malayaite (CaSnSiO$_{5}$) by HSEsol -> lattice constant a 6.646 Å, lattice constant b 8.835 Å, lattice constant c 7.131 Å, cell angle β 113.52 degrees; vs experiment: a = 6.668 Å (X-ray diffraction, on the paper's own axes)
hexagonal close-packed lutecium by vdW-DF2 -> spin moment of Lu 0.00 μB